Compound; Space group; Method; Remark; V/N [Å³ per atom]; experiment
tetragonal Al₅RhRu₄; P4/m, No. 83; GGA-PBEsol; -; 13.2; -
tetragonal Cu₄Ga₂Y; I4/mmm, No. 139; SevenNet-l3i5 (machine-learned potential); -; 15.1; -
tetragonal AlPd₃; I4/mcm, No. 140; EAM (force field); doubtful; 15.2; -
cubic boron nitride; F4̄3m, No. 216; MACE-MPA-0+D3(BJ) (machine-learned potential); -; 5.9; volume 5.91 Å³/atom (diffraction)
Mn2IrCo2AuAl2; P-4m2; PET-OMat-S (machine-learned potential); -; 13.4; -
TiSTe; R-3m; r2SCAN+D3(BJ); -; 23.5; -
monoclinic Ge₄SiSn; Cm, No. 8; GGA-PBEsol; -; 24.1; -
tetragonal GePdPt; I4̄m2, No. 119; GGA-PBEsol; -; 16.2; -
hexagonal Cl₂INa; P6₃/mmc, No. 194; HSE; -; 33.1; -
monoclinic AgCuSe₂SiTe₂Zn; C2, No. 5; BEEF-vdW; -; 26.8; -
monoclinic Al₅AsInN₅; Cm, No. 8; MACE-MPA-0 (machine-learned potential); -; 13.0; -
kotulskite (PdTe); P63/mmc; SCAN+rVV10; -; 21.0; volume 21.17 Å³/atom (diffraction)
trigonal Al₃As₄In; P3m1, No. 156; HSE; -; 24.2; -
ZrTaNbN; P4mm; r²SCAN; -; 15.4; -
tetragonal AlGaTe₅; I4̄, No. 82; HSE; -; 32.6; -
monoclinic Co₂Ni₃Pd; C2/m, No. 12; PET-OMat-S (machine-learned potential); -; 11.6; -
rhombohedral AsBa₃Be₃H₃P₂; R3, No. 146; revTPSS; -; 17.5; -
Co4PtNi8; C2/m; EAM (force field); -; 11.1; -
monoclinic Pb₄S₄SeSn₄Te₃; Cm, No. 8; PET-OMat-S (machine-learned potential); doubtful: the cells may differ in a second way, such as a distortion that only some of them made, so their differences needn't come from the stated change; 29.6; -
monoclinic In₆NP₂Ti₆; C2/m, No. 12; r²SCAN; -; 19.0; -
Ca3SeTe2; P-3m1; r²SCAN; -; 30.3; -
tetragonal Au₂NbZn₃; P4/mmm, No. 123; r²SCAN; -; 15.7; -
monoclinic lithium orthoantimonate; P2/c, No. 13; SevenNet-l3i5 (machine-learned potential); -; 9.9; volume 9.49 Å³/atom (293 K, diffraction)
Ti2Al3; Fmmm; r²SCAN; -; 16.0; -
Ni4TiSi3; Cmm2; GGA-PBEsol; -; 11.6; -
monoclinic HgMg₂Se₄Zn; Cm, No. 8; HSE; -; 26.2; -
monoclinic CaIrLaZn; C2, No. 5; r²SCAN; -; 24.6; -
monoclinic As₂Fr₂Sb; C2/m, No. 12; PET-MAD-S 1.6 (machine-learned potential); -; 47.2; -
orthorhombic CoPt₂W; Cmcm, No. 63; EAM (force field); -; 14.6; -
orthorhombic AcBr₂I; Cmcm, No. 63; MACE-MPA-0 (machine-learned potential); -; 35.4; -
Hf5Se6Te4; Cm; rVV10; -; 28.5; -
Al2Te5; I4/m; PBEsol+D3(BJ); -; 28.3; -